DFT results

According to r2SCAN+D3(BJ), a 2D sheet of In₂SeS (remark: doubtful) has an ionisation energy of 6.4 eV.
According to PET-MAD-S 1.6 (machine-learned potential), K₅RbS₆ (Amm2) has an average volume per atom of 31 Å3/atom.
According to PBE+D3(BJ), W₂S₃Se (P3m1) (+1% [112̄0] uniaxial strain) has an average volume per atom of 18 Å3/atom.
According to PBEsol, PbSrTi₂O₆ (P4/mmm) (with the lattice vectors of PbCaTi₂O₆) (remark: doubtful) has an electron effective mass of 0.59 m_0.
At the PBE level, TaMoN₂ (P3m1) shows an average volume per atom of 11 Å3/atom.
At the PET-MAD-S 1.6 (machine-learned potential) level, 2Ha-tantalum diselenide (remark: doubtful: it includes the strain energy of another functional's geometry) shows a total energy with respect to the R3m structure of 0.96 meV per atom.
According to revTPSS, CdSb₄ (P2₁/c) has a density of states within about 0.4 eV of the Fermi energy of 0.214 states/eV per atom.
At the GFN1-xTB (tight binding) level, WSe₃ (tungsten triselenide) (P4/nmm) (remark: doubtful: it relaxed to a cell whose proportions differ from the given one's by over 8%) shows an average volume per atom of 31 Å3/atom.
According to MACE-MPA-0 (machine-learned potential), Cs4BiNbCl12 (R-3m) (remark: doubtful: it relaxed to a cell whose proportions differ from the given one's by over 8%) has an average volume per atom of 40 Å3/atom.
At the SCAN level, CoNi₃Si₂ (Pmc2₁) (sheared by +3% between the [100] and [010] axes) shows a computed bandgap of 0.0 eV.
At the PBEsol level, YAg₃Si₂ (P6/mmm) shows a density of 7.154 g/cc, a mean nearest-neighbour distance of 2.696 angstrom, a unit cell dimension a of 5.545 angstrom, a c of 4.085 angstrom and a ⟨d⟩ from the Y site to its 18 NNs of 3.363 angstrom.
At the PBEsol level, Cs3Rb (Fm-3m) (-2% biaxial strain in the (111) plane) shows an average volume per atom of 98 Å3/atom.
At the r2SCAN level, LiRhIn₂ (Fm3̄m) shows an E_form of -0.5 eV atom⁻¹.
According to WC, Ti₃VO₈ (Cmmm) has a net spin moment of 0.1 μB per atom.
According to PBEsol, Cs₃NbO₈ (I4̄2m) has a bulk modulus B0 of 30 GPa.
According to PET-MAD-S 1.6+D3(BJ) (machine-learned potential), ZrSSe (P3m1) has an E_form of -1.7 eV atom⁻¹.
According to PBEsol, La₂TaAsO₈ (Cm) (biaxially strained by -1% in the (001) plane) has a unit cell dimension a of 13.95 angstrom, a b lattice parameter of 3.868 angstrom, a c of 5.614 angstrom, a density of 7.264 g/cc, a mean nearest-neighbour distance of 1.966 angstrom and a minimum first-shell distance around O of 1.788 angstrom.
According to PBEsol, Sn₄Ge₂Se₃Te₃ (P3m1) has an E_form of -0.3 eV atom⁻¹.
According to PET-OMat-S+D3(BJ) (machine-learned potential), BiSbSe₂I₂ (Pmn2₁) (biaxially strained by -0.75% in the (010) plane) has an average volume per atom of 31 Å3/atom.
At the PBE+D3(BJ) level, HgPSe₃ (C2/m) (biaxially strained by -1% in the (001) plane) shows a unit cell dimension a of 6.540 angstrom, a b lattice parameter of 11.24 angstrom, a c of 7.077 angstrom, a density of 6.292 g/cc, a mean nearest-neighbour distance of 2.319 angstrom and a minimum first-shell distance around Se of 2.195 angstrom. Experiment gives unstrained HgPSe3 (monoclinic, C2/c) a density of 6.15 g/cm³ (calculated from X-ray cell).
At the PBEsol level, HfZr3S8 (I-42m) shows a computed direct band gap of 1.006 eV.
According to PBEsol, GaAl₂BN₄ (P3m1) has an electron effective mass of 0.33 m_0.
At the PBEsol level, NiCuAl₂ (P4/mmm) (biaxially strained by +2.4% in the (001) plane) shows an average volume per atom of 12 Å3/atom.
According to LDA, La₂TiRuO₆ (P4/mmm) has a density of states within about 0.2 eV of the Fermi energy of 0.269 states/eV per atom.
According to PET-OMat-S (machine-learned potential), ZnO (zinc oxide) (F4̄3m) (biaxially strained by +1.5% in the (111) plane) (remark: without LO-TO splitting) has a highest-frequency Γ mode without LO–TO splitting of 351 1/cm. Experiment gives ZnO (P63mc) a highest zone-centre phonon of 552 cm⁻¹ (the silent B1 mode, at 10 K, by inelastic neutron scattering, on a single crystal).
At the r2SCAN+rVV10 level, CdSnO₂ (P6̄m2) shows an E_form of -1.2 eV atom⁻¹.
At the PBE level, CuBiO₃ (R3̄c) (remark: without LO-TO splitting) shows a highest-frequency Γ mode without LO–TO splitting of 480 1/cm.
According to r2SCAN+rVV10, Li₂SbNbO₆ (R3̄) has an E_form of -2.3 eV atom⁻¹.
According to PBE, antifluorite potassium oxide (remark: doubtful) has a harmonic average of the effective mass of holes over crystal directions of 4.321 m_0.
At the PBE level, TiSiO4 (F-43m) (+1.5% biaxial strain in the (001) plane, other dimensions held) shows a strain energy of 6.180 meV per atom and a mean biaxial stress (tension positive) of 3.313 GPa.
At the PBEsol level, Sc₂LaAlO₆ (R3) shows a harmonic average of the effective mass of holes over crystal directions of 2.071 m_0.
According to PBEsol, NbRu (P4/mmm) (+0.5% uniaxial strain along [110]) has an average volume per atom of 15 Å3/atom. In the lab, unstrained NbRu (P4/mmm) shows a volume of 15.21 Å³/atom (diffraction).